Calculated properties

DFT (r2SCAN) gives Sr4Zn (I4/mmm) ((100) biaxial strain, ε = +2.4%) a lattice parameter c of 27.96 Å, a density ρ of 2.963 g/cm³, a mean distance to the closest neighbouring atom of 3.674 Å, a shortest Zn–neighbor distance in the first coordination shell of 3.439 Å, a longest Zn bond length in the first coordination shell of 3.439 Å and an out-of-plane strain normal to (100) of -0.438 %.
DFT (PBEsol) predicts that L12 Fe3Pt (Pm-3m) (remark: doubtful: the cells may differ in a second way, such as a distortion that only some of them made, so their differences needn't come from the stated change) has a density of states N(E) averaged over approximately E_F ± 0.2 eV of 1.116 states/eV per atom.
rev-vdW-DF2 gives MoNb2Si3Ge3 (C2) (remark: doubtful: it includes the strain energy of another functional's geometry) an E_f of -0.36 eV/atom.
MACE-MPA-0+D3(BJ) (machine-learned potential) gives CaSnBi2O8 (Immm) a V/N of 14.3 Å^3/atom.
DFT (PBEsol) predicts that Pt2PdMn3 (P3m1) (remark: not the ground state) has a magnetization M of 1.61 μ_B/atom.
DFT-LDA gives elemental silicon (Si) (Pm-3m) ((001) biaxial strain, ε = +2.25%) a density of states N(E) averaged over approximately E_F ± 0.2 eV of 0.440 states/eV per atom and an average Fermi velocity of 12.93 10⁵ m/s.
DFT (r2SCAN) gives MnFePtNi5 (Amm2) (+3% uniaxial strain along [100], other dimensions held) a magnetization M of 1.36 μ_B/atom.
SevenNet-0 (machine-learned potential) predicts that TaRuNi4 (F-43m) has an E_f of -0.23 eV/atom.
DFT (PBEsol) gives CoV (Pm-3m) a density of states N(E) averaged over approximately E_F ± 0.2 eV of 1.083 states/eV per atom, an average Fermi velocity of 2.575 10⁵ m/s, a spin polarization around the Fermi energy of 67.52 %, a highest spin moment of any atom of 1.177 Bohr magnetons, a magnetocrystalline anisotropy energy (MAE, easy axis positive) of 0.000 meV/atom and a uniaxial magnetocrystalline anisotropy constant K_u (positive for easy axis) of 0.000 MJ/m³.
rVV10 predicts that C2F3N (P21/c) (under an applied pressure of 1.5 GPa) (remark: doubtful) has an electron band mass of 2.78 m_0.
HISS predicts that SnReS4 (C2/m) (under an applied pressure of 6 GPa) has a highest spin moment of any atom of 1.069 Bohr magnetons.
hybrid DFT (HSE06) gives Ti3TaTl2C2 (P3m1) a bulk modulus K of 156 GPa.
PET-OMAD-S+D3(BJ) (machine-learned potential) predicts that HfSnPt2S8 (C2/c) has a bulk modulus K of 48 GPa.
AM05 gives PdTe5 (Cmmm) (remark: doubtful) a density of states N(E) averaged over approximately E_F ± 0.2 eV of 0.365 states/eV per atom.
DFT (r2SCAN) gives Rh2Al2Si (P-3m1) an E_f of -0.85 eV/atom.
PET-MAD-S 1.6 (machine-learned potential) gives MgZnS2 (P3m1) an E_f of -1.33 eV/atom.
hybrid DFT (HSE06) predicts that NaBaHgBi (F-43m) (+1% biaxial strain in the (111) plane) has a computed energy gap of 1.05 eV.
SG4 gives TiMn4Al (F-43m) a reflectance at 589 nm of 70.00 %, a 589 nm refractive index of 3.301, an extinction coefficient k at 589 nm of 5.051, a 193 nm refractive index of 1.035 and an extinction coefficient k at 193 nm of 2.149.
HISS predicts that Ti4MoGeSi2 (Cmmm) has a density of states N(E) averaged over approximately E_F ± 0.4 eV of 0.512 states/eV per atom.
Experiment gives unstrained ZrPtGe (Pnma) a volume of 16.91 Å³/atom (295 K, diffraction). PET-OMat-S (machine-learned potential) predicts that ZrPtGe (Pnma) (-0.5% biaxial strain in the (001) plane) has a V/N of 17.3 Å^3/atom.
HISS gives Ir2Pd2SbAs (P4mm) a V/N of 16.6 Å^3/atom.
PBEsol+SOC gives Y6Co4AgAu (I4/mmm) a density of states N(E) averaged over approximately E_F ± 0.4 eV of 0.675 states/eV per atom, a highest spin moment of any atom of 0.603 Bohr magnetons and a largest absolute orbital contribution to an atom's magnetic moment of 0.051 Bohr magnetons.
CHGNet 0.3.0 (machine-learned potential) predicts that PbSbNO2 (P4/mmm) has a G_VRH of 59.89 GPa, a Hill Young's modulus E_H of 160.1 GPa, an elastic tensor component C11 of 259.3 GPa, an elastic tensor component C12 of 103.2 GPa, an elastic tensor component C13 of 115.1 GPa and an elastic tensor component C33 of 282.7 GPa.
r²SCAN+D3(BJ)-ATM gives C18H14O2S2 (P-1) (under an applied pressure of 2 GPa) a harmonic mean of the directional hole effective masses of 1.341 m_0.